Q: What does HSE06@PBE give for the (010) surface of SnGeN2 (Ima2) (3.8 Å film)?
A: The calculated band gap is 1.72 eV.

Task: estimate the HSEsol result for an atomically thin sheet of BiSbSeTe$_2$ (R3m, no. 160) (2 ML).
Answer: calculated band gap 0.68 eV

Task: estimate the LDA result for a (001) slab of gallium bismuthide (GaBi) (P4/nmm, no. 129) (18.8 Å thick film).
Answer: calculated band gap 0.00 eV

Q: What does PBE0@PBE give for a (010)-oriented GaB$_2$N$_2$As surface (Cm, no. 8) (9.1 Å thick film) (remark: doubtful: the cells may differ in a second way, such as a distortion that only some of them made, so their differences needn't come from the stated change)?
A: The calculated band gap is 2.78 eV.

Task: estimate the r²SCAN+rVV10 result for a (010)-oriented TaVH surface (Fdd2, no. 43) (9.1 Å thick film).
Answer: calculated band gap 0.00 eV

Q: What does PBEsol give for a (010)-oriented HfNbN$_2$ surface (C2/m, no. 12) (7.7 Å thick film)?
A: The calculated band gap is 0.00 eV.

Task: estimate the SCAN result for a (010)-oriented WMoGeSi$_3$ surface (Amm2, no. 38) (9.1 Å thick film).
Answer: calculated band gap 0.00 eV

Task: estimate the HSEsol result for Cd$_2$SeS (Cm, no. 8).
Answer: calculated band gap 1.77 eV

Experimentally, bulk BaPtSb (P-6m2) has a band gap of 0 eV (a metal, no gap).
Task: estimate the r2SCAN result for the (11-20) surface of BaPtSb (P-6m2) (6.9 Å film).
Answer: calculated band gap 0.00 eV

As measured, bulk BAs (cubic (zinc blende), F-43m) has a band gap of 1.82 eV (single crystal, 300 K, UV-visible absorption).
Q: What does HSE06 give for an atomically thin sheet of boron arsenide (BAs) (Fmm2, no. 42) (4 ML)?
A: The calculated band gap is 0.65 eV.

Task: estimate the HSE06@PBE result for Hf$_2$SeS$_3$ (Cm, no. 8).
Answer: calculated band gap 1.50 eV

Q: What does PBE give for a film, in (0001) orientation, of AuAg$_3$ (≈7 Å thick, Ag → In substitution at the outermost Ag sites)?
A: The calculated band gap is 0.00 eV.

Task: estimate the PBE+D3(BJ) result for In$_3$Ga$_2$Sb$_5$ (C2, no. 5).
Answer: calculated band gap 0.00 eV

Experiment gives InTe (P63/mmc) a band gap of 2.1 eV (film, 1 layer, scanning tunnelling spectroscopy).
Q: What does PBE+D3 give for an atomically thin sheet of indium monotelluride (InTe) (P6$_3$/mmc, no. 194) (3 ML)?
A: The calculated band gap is 0.82 eV.

Task: estimate the LDA result for a 2D form of NbWTe₄.
Answer: calculated band gap 0.00 eV

Task: estimate the r2SCAN result for a (110)-oriented TiMg surface (Pm$\bar{3}$m, no. 221) (11.8 Å thick film).
Answer: calculated band gap 0.00 eV

Task: estimate the PBEsol result for niobium oxyphosphate (NbPO$_5$) (P4/nmm, no. 129) (remark: doubtful).
Answer: calculated band gap 3.27 eV

As measured, bulk Cs2SnCl6 (vacancy-ordered double perovskite, Fm-3m) has a band gap of 3.9 eV.
Q: What does r2SCAN give for the (110) surface of vacancy-ordered double perovskite Cs2SnCl6 (Fm-3m) (3.7 Å film)?
A: The calculated band gap is 3.68 eV.

Task: estimate the PBE0@PBE result for Hf3ZrO8 (P21).
Answer: calculated band gap 6.48 eV

Measurements on bulk GaP0.5As0.5 (alloy, F-43m) find a band gap of 2.05 eV.
Task: estimate the HSE06@PBE result for a (11$\bar{2}$0)-oriented CuPt-ordered Ga$_2$PAs surface (6.0 Å thick film).
Answer: calculated band gap 1.00 eV

Q: What does r2SCAN give for the (11-20) surface of Ta2Nb2CN3 (P3m1) (7.5 Å film)?
A: The calculated band gap is 0.00 eV.

Task: estimate the HSE06 result for an atomically thin sheet of CdSiCl$_6$ (R3, no. 146) (2 ML).
Answer: calculated band gap 5.09 eV

Q: What does LDA give for NaBaP (P$\bar{6}$2m, no. 189)?
A: The calculated band gap is 0.69 eV.

Experimentally, AlSb (F-43m) has a band gap of 1.6 eV (zincblende, 0 K).
Q: What does GW (G₀W₀@PBE) give for AlSb (F-43m)?
A: The calculated band gap is 1.64 eV.

Q: What does PBEsol give for a (110)-oriented PdNiSi$_2$ surface (Pmm2, no. 25) (11.4 Å thick film)?
A: The calculated band gap is 0.00 eV.

Task: estimate the r2SCAN result for a (11$\bar{2}$0)-oriented MgCd$_2$Te$_3$ surface (P3m1, no. 156) (9.3 Å thick film).
Answer: calculated band gap 2.15 eV

Task: estimate the PBE0 result for a (001)-oriented Ca$_2$VN$_3$ surface (C2/c, no. 15) (5.7 Å thick film).
Answer: calculated band gap 3.40 eV

Measurements on bulk Cd4HgTe5 (alloy, F-43m) find a band gap of 1.05 eV (300 K, optical transmission).
Q: What does PBE0@PBE give for a (100)-oriented Cd$_4$HgTe$_5$ surface (I$\bar{4}$, no. 82) (5.1 Å thick film)?
A: The calculated band gap is 3.06 eV.

Q: What does PBEsol give for a sheet of MoW3Se8?
A: The calculated band gap is 1.59 eV.

When ZrNi (Cmcm) is measured, the band gap is 0 eV (CrB type, a metal, no gap).
Task: estimate the LDA result for CrB-type ZrNi.
Answer: calculated band gap 0.00 eV

Q: What does PBEsol give for a (100)-oriented NaCuSe surface (P4/nmm, no. 129) (8.1 Å thick film)?
A: The calculated band gap is 0.25 eV.

Q: What does r2SCAN give for 2H-tantalum disulfide (P6$_3$/mmc, no. 194)?
A: The calculated band gap is 0.00 eV.